Simulation summary

At the DFT (r2SCAN) level, GeSi5N8 (Pm) (+2% biaxial strain in the (001) plane) shows a unit-cell edge length a of 7.816 Å, a unit-cell edge length b of 2.994 Å, a lattice parameter c of 7.640 Å, a ρ of 3.512 g/cm3, a mean distance to the closest neighbouring atom of 1.745 Å and a distance from nitrogen to the closest atom in its first coordination shell of 1.713 Å. At the PET-OMat-S (machine-learned potential) level, SnSi5C6 (P3m1) (at 6 GPa) (remark: without LO-TO splitting) shows a top zone-centre optical mode of 935 1/cm. According to DFT (r2SCAN), Pd3Al (Pm-3m) has a frequency of the lowest Γ-point optical mode (negative values denote imaginary frequencies) of 123.1 1/cm. According to DFT (LDA), InAlN2 (Pna21) (+1% uniaxial strain along [010]) has a harmonic average of the effective mass of holes over crystal directions of 0.517 m_e. At the DFT (r2SCAN) level, Sr4LaMn5O15 (C2/m) shows a net spin moment of 0.64 μB/atom. At the DFT (r2SCAN) level, rocksalt CsF (+1.5% biaxial strain parallel to (001)) shows a computed electronic band gap of 6.04 eV. Experiment gives unstrained CsF (rock salt, Fm-3m) a band gap of 9.8 eV (mostly low-temperature values). At the r2SCAN+rVV10 level, Al3As2Sb (P3m1) (+0.5% biaxial strain parallel to (10-10)) (remark: doubtful) shows an electron band mass of 0.33 m_e. According to DFT-PBEsol, TiTaVN3 (Imm2) has a formation energy per atom of -1.43 eV atom⁻¹. At the DFT (r2SCAN) level, Cu6SbAsSe8 (Amm2) (-0.75% biaxial strain in the (001) plane) shows a distance from As to its farthest first-shell neighbor of 2.480 Å and a strain perpendicular to the (001) plane of 0.962 %. At the GFN1-xTB (tight binding) level, SnGe3C4 (C2/m) shows an energy relative to the Pm ordering of 11.03 meV atom⁻¹. At the GW (G0W0 from PBE) level, CaTiO3 (P4mm) shows a computed electronic band gap of 4.25 eV. As measured, CaTiO3 (Pnma) has a band gap of 3.5 eV (approximate value). At the SevenNet-l3i5+D3(BJ) (machine-learned potential) level, Bi2Te3 (R-3m) shows a formation energy per atom of -0.25 eV atom⁻¹. As measured, it has a formation enthalpy of -77.4 kJ/mol (298 K). At the hybrid DFT (HSE06) level, GeS (Fm-3m) (constrained to the GeSe lattice) shows a computed electronic band gap of 0.49 eV. In the lab, unstrained GeS (Pnma) shows a band gap of 1.59 eV (single crystal, room-temperature absorption). According to GFN1-xTB (tight binding), Sn7Ge2Si7 (P3m1) has a frequency of the lowest Γ-point optical mode (negative values denote imaginary frequencies) of 17.44 1/cm. According to SCAN, a 2D form of WMoSe4 (+2.25% in-plane uniaxial strain perpendicular to the shortest lattice vector, other dimensions fixed) has a valence band maximum below the vacuum level of 5.47 eV. According to DFT-PBEsol, Ba3RhNbO7 (I4mm) (biaxially strained by +2.4% in the (100) plane, cell otherwise fixed) has a mean distance to the closest neighbouring atom of 2.185 Å, a distance from oxygen to the closest atom in its first coordination shell of 1.926 Å and a distance from O to its farthest first-shell neighbor of 2.090 Å. At the DFT (LDA) level, 1T-TaSe2 (remark: without LO-TO splitting) shows a top zone-centre optical mode of 269 1/cm. According to DFT-PBE, Ba2TaTiO6 (Fm-3m) has a ρ of 7.342 g/cm3, a mean distance to the closest neighbouring atom of 2.204 Å, a unit-cell edge length a of 8.155 Å and a mean distance d_avg of the 6 nearest atoms from the Ta site of 2.033 Å. At the DFT (r2SCAN) level, K2NaCl3 (I4/mmm) shows an electron band mass of 0.45 m_e. At the DFT-PBE level, TaNbC (P21/m) shows a volume of 14.1 A^3/atom. At the DFT-PBE level, CaZnSeTe (R3m) shows an electron band mass of 0.28 m_e. At the LAK level, Na4RuIrO6 (C2) shows a largest on-site spin moment of 1.734 Bohr magnetons. At the DFT-PBE level, ZnPtO3 (Cmcm) shows an electron band mass of 0.97 m_e. According to PET-OMAD-S (machine-learned potential), Ta4NbC5 (I4/mmm) (at a pressure of 4 GPa) has a volume of 10.8 A^3/atom. At the DFT-PBE level, NaLiSb2F12 (R-3m) (-0.8% biaxial strain parallel to (10-10)) shows a volume of 17.2 A^3/atom. At the SevenNet-0 (machine-learned potential) level, Ba2RuSnO6 (Fm-3m) shows an isotropic shear modulus μ (Hill approximation) of 63.48 GPa, an aggregate Young's modulus Y (VRH) of 165.0 GPa, a polycrystalline Poisson's ratio ν (Hill average) of 0.300, a longitudinal wave speed c_L in a polycrystal of 5.678 km s⁻¹, a shear sound speed (polycrystalline) of 3.035 km s⁻¹ and a θ_D from the mean sound velocity of 416.5 K. According to GFN1-xTB (tight binding), zincblende BP has an estimated Vickers hardness (empirical correlation) of 20.38 GPa, a longitudinal wave speed c_L in a polycrystal of 10.88 km s⁻¹, a shear sound speed (polycrystalline) of 6.823 km s⁻¹ and a θ_D from the mean sound velocity of 977.9 K. In the lab, it shows a microindentation hardness of 3700 kgf/mm², or 36.28 GPa (sphalerite) and a Debye temperature of 985 K. According to PBE+D3(BJ), Al4TeSe2S (P3m1) (remark: without LO-TO splitting) has a top zone-centre optical mode of 461 1/cm. At the PET-OMat-S (machine-learned potential) level, Sr2IrPdO6 (I4/m) (remark: without LO-TO splitting) shows a top zone-centre optical mode of 636 1/cm. At the DFT-PBEsol level, SrSc2NbO6 (R32) (at a pressure of 3 GPa) shows a density of states at the Fermi energy of 0.593 states/eV per atom. At the DFT (LDA) level, RuRhCo2 (P3m1) (+0.75% biaxial strain parallel to (0001)) shows a mean density of states in a window of roughly ±0.2 eV centred on E_F of 1.067 states/eV per atom, an avg. Fermi velocity v_F of 3.629 10⁵ m/s, a spin polarization near the Fermi level of -2.55 %, a largest on-site spin moment of 1.475 Bohr magnetons, a strain energy of 2.226 meV atom⁻¹ and an average in-plane stress (σ_xx + σ_yy)/2 (tensile > 0) of 3.833 GPa. At the hybrid DFT (HSE06) level, BaSc2TiO6 (Imm2) shows a computed direct gap E_g,dir of 4.643 eV.